DFT results

Within DFT (LDA), γ-germanium monotelluride (remark: doubtful: it includes the strain energy of another functional's geometry) is found to have a formation energy of -0.07 eV per atom. Experimentally, GeTe (R3m) has a formation enthalpy of -32.64 kJ/mol (298 K). Within PBE+D4, InBNSb in R3m (-0.75% uniaxial strain parallel to [11-20]) is found to have a density of states within about 0.2 eV of the Fermi level of 0.124 states/eV per atom. Within DFT (PBE), α-Ti in P63/mmc (+1% uniaxial strain along [1-100]) is found to have a lattice constant a of 2.958 Å, a lattice constant c of 4.640 Å, a density of 4.555 g/cm³, a mean distance to the nearest neighbour of 2.870 Å, a shortest distance from Ti to its first shell of neighbours of 2.870 Å and a longest distance from Ti to its first shell of neighbours of 2.958 Å. Experimentally, unstrained Ti (hex, P63/mmc) has a density of 4.51 g/cm³. Experimentally, unstrained Ti (α (hcp), P63/mmc) has a = 2.95, c = 4.65 Å. rutile germanium oxide in P42/mnm was studied in WC (remark: doubtful: it includes the strain energy of another functional's geometry), where its formation energy equals -1.71 eV per atom. Experimentally, GeO2 (P42/mnm) has a formation enthalpy of -580.1 kJ/mol (298.15 K). Within GW (G0W0 from PBE), rutile stannic oxide is found to have a calculated smallest direct gap of 2.436 eV. As measured, SnO2 (P42/mnm) has a band gap of 3.5 eV (rutile). Within DFT (PBEsol), VZr4C5 in R-3m (-0.75% (0001) biaxial strain) is found to have a lattice constant a of 3.213 Å, a lattice constant c of 39.56 Å, a density of 6.704 g/cm³, a mean distance to the nearest neighbour of 2.263 Å, a shortest distance from V to its first shell of neighbours of 2.166 Å and a longest distance from V to its first shell of neighbours of 2.166 Å. SnZnMgO4 in Imma (+2% (001) biaxial strain) was studied in DFT (PBEsol), where its lattice constant a equals 6.174 Å, its lattice constant b equals 6.363 Å, its lattice constant c equals 8.476 Å, its density equals 5.433 g/cm³, its mean distance to the nearest neighbour equals 2.036 Å and its shortest distance from Zn to its first shell of neighbours equals 2.133 Å. Within PET-OMat-S (machine-learned potential), ZrHf3C4 in R-3m (-2.25% uniaxial strain parallel to [0001]) is found to have a volume of 12.5 Å³ per atom. Within DFT (LDA), Cs6OBr4 in R-3c is found to have a calculated band gap of 1.60 eV. CuK2Sb in Cmcm (-2% (001) biaxial strain) was studied in DFT (PBEsol), where its hole mass (harmonic mean over directions) equals 1.258 m_e. Within DFT (PBEsol), Hf3SrBa2O9 in P-3m1 is found to have an electron effective mass of 0.44 electron masses. SnSiC2 in P3m1 (-1% uniaxial strain along [0001]) was studied in DFT (PBEsol), where its mean transverse strain equals 0.157 %. Within r2SCAN+D3(BJ), VSn2S6 in P-3m1 is found to have a magnetic moment of 0.11 μB per atom. Within PET-OMat-S (machine-learned potential), Cd3ZnTe4 in P-43m is found to have a volume of 34.6 Å³ per atom. rock-salt hafnium monocarbide in Fm-3m (-1% (001) biaxial strain) was studied in DFT (PBE), where its volume equals 12.3 Å³ per atom. Ca2GeO4 (calcium orthogermanate) in P63mc was studied in DFT (PBE) (remark: doubtful: it includes the strain energy of another functional's geometry), where its energy relative to the P21/c structure equals 260.3 meV/atom. Within DFT (PBE), AlYO3 in P3m1 is found to have a lowest optical phonon at the zone centre (negative if imaginary) of 127.7 cm⁻¹, a mean electronic relative permittivity of 3.901, a long-wavelength refractive index (mean over directions) of 1.975 and a birefringence (extraordinary less ordinary index) of -0.100. Measurements on AlYO3 (Pnma) find a refractive index of 1.95 and a size of the birefringence of 0.017 (single crystal, at 589 nm). Measurements on AlYO3 (orthorhombic distorted perovskite (Pbnm), Pnma) find an electronic permittivity of 3.625 (single crystal, along b, 300 K, spectroscopic ellipsometry). Nb2CN in P3m1 was studied in r2SCAN+rVV10, where its density of states within about 0.2 eV of the Fermi level equals 0.630 states/eV per atom. SnGe3Se4 in Pm was studied in DFT (LDA) (remark: doubtful: it includes the strain energy of another functional's geometry), where its formation energy equals -0.25 eV per atom. Within DFT (PBE), Sn4AgAu3 in R3 ((0001) in-plane biaxial strain of +1%, no out-of-plane cell relaxation) is found to have a density of states within about 0.2 eV of the Fermi level of 0.466 states/eV per atom, an energy relative to the unstrained cell of 2.047 meV/atom and a mean in-plane stress, positive in tension of 1.379 GPa. Within DFT (LDA), Ni2Pd in P63/mmc is found to have a magnetic moment of 0.45 μB per atom. Within GFN1-xTB (tight binding), Sn2Ge3 in R-3m (-1.6% (0001) biaxial strain) is found to have a volume of 27.1 Å³ per atom. Within DFT (PBE), a two-dimensional crystal of SnTaS4 (both in-plane lattice constants changed by +2.4%) is found to have a mean distance to the nearest neighbour of 2.510 Å, a height between the outermost atoms of 2.801 Å, a shortest distance from Sn to its first shell of neighbours of 2.648 Å and a longest distance from Sn to its first shell of neighbours of 2.704 Å. wurtzite CdTe in P63mc was studied in SevenNet-l3i5+D3(BJ) (machine-learned potential), where its lowest optical phonon at the zone centre (negative if imaginary) equals 22.45 cm⁻¹. VTiNb2S8 in Cm was studied in hybrid DFT (HSE06), where its largest spin moment on one atom equals 1.549 μB. Within DFT (PBE), zinc-blende boron phosphide is found to have a volume of 11.8 Å³ per atom. In experiments on it, the volume is 11.68 Å³/atom (diffraction). Within DFT (PBE), Al3Ga3Ni2Pt2 in Pm is found to have a shortest distance from Ni to its first shell of neighbours of 2.449 Å and a longest distance from Ni to its first shell of neighbours of 2.879 Å. Within WC, Ag2Se (silver(I) selenide) in Cmcm (Pnma symmetry before optimization) (remark: doubtful: it includes the strain energy of another functional's geometry) is found to have an energy relative to the Cmcm structure of 0.56 meV/atom. Within DFT (PBEsol), LiNiZn2 in Fm-3m is found to have a density of states within about 0.2 eV of the Fermi level of 0.380 states/eV per atom and a mean Fermi velocity of 8.179 10⁵ m/s. 21R-SiC in R3m (+3% uniaxial strain along [0001]) was studied in DFT (PBEsol), where its calculated smallest direct gap equals 2.823 eV. In experiments on unstrained SiC (3C, F-43m), the smallest direct gap is 5.8 eV (X5v-X1c critical point transition, assigned with band calculation, reflectivity). Within DFT (r2SCAN), NiBe3NaF9 in P-6c2 is found to have a largest spin moment on one atom of 1.790 μB. Within DFT (r2SCAN), La2Se2HI in Pmm2 ((100) in-plane biaxial strain of +2%, no out-of-plane cell relaxation) is found to have a calculated band gap of 0.54 eV.